Compound  Symmetry  Case  Functional  Remark  Result  measured
rhombohedral barium titanate  R3m  +1.6% biaxial strain in the (11-20) plane  DFT (LDA)  -  average volume per atom 12.7 Å3/atom  unstrained BaTiO3 (R3m): volume = 12.84 Å³/atom (diffraction)
Ba4Zr3PbO12  Im-3m  -  WC  -  calculated bandgap 2.39 eV  -
InAg2Au  I-4m2  -  DFT-HSE06  -  formation energy per atom -0.13 eV per atom  -
Ba6GeO8  Fm-3m  -  PET-OMat-S+D3(BJ) (machine-learned potential)  -  softest optical mode frequency at q = 0 (negative if unstable) 18.80 1/cm  -
Si3Se4  Pbam  +0.8% uniaxial strain along [010]  DFT-r2SCAN  -  average volume per atom 22.5 Å3/atom  -
orthorhombic perovskite magnesium metagermanate  -  -  DFT-PBEsol  -  formation energy per atom -2.14 eV per atom  MgGeO3 (phase not stated): formation enthalpy = -1208.3 kJ/mol, or -2.5046 eV/atom (298 K)
ordered Ba0.125Sr0.875Ge2  Pm  -  DFT-PBEsol  doubtful: the gap is so narrow that the bands may be inverted  conduction-band effective mass 0.24 mₑ  -
PdRuTi4  P4/mmm  -  DFT-HSE06  -  density of states N(E) averaged over approximately E_F ± 0.2 eV 0.495 states/eV per atom; VRH shear modulus G 84.10 GPa; Hill Young's modulus E_H 216.3 GPa; elastic tensor component C11 304.7 GPa; elastic tensor component C12 95.84 GPa; elastic tensor component C13 126.2 GPa  -
ordered CeMnSi0.5Ge0.5  P4mm  -  DFT-PBEsol  -  density of states N(E) averaged over approximately E_F ± 0.4 eV 2.042 states/eV per atom; highest phonon frequency at q = 0 for the cell used in the calculation 366.0 1/cm; formation energy referenced to the P4/nmm phases of CeMnSi and CeMnGe 2.227 meV per atom  -
RuNiPd8V2  C2/m  +2.4% uniaxial strain along [010], other dimensions held  WC  -  calculated bandgap 0.00 eV  -
TlIrHfMg  F-43m  -  DD-r²SCANH  -  calculated bandgap 1.03 eV  -
Nb2YCs3O8  P-3m1  -  DD-r²SCANH  -  calculated bandgap 7.68 eV  -
Mg2HgZn2Se5  R3m  +2% uniaxial strain along [11-20]  MVS  -  calculated bandgap 1.85 eV  -
In4As2NP  Cm  +3% uniaxial strain along [001]  DFT-r2SCAN  -  E(ε) − E(0) 5.367 meV per atom; applied uniaxial stress (σ > 0 for tension) 2.425 GPa  -
ordered Hf0.5Zr0.5TaV2Ge2  I4mm  -  HISS  -  density of states N(E) averaged over approximately E_F ± 0.4 eV 0.303 states/eV per atom  -
IrMoTa2  P4/mmm  -  DFT-HSE06  -  compression modulus 272 GPa  -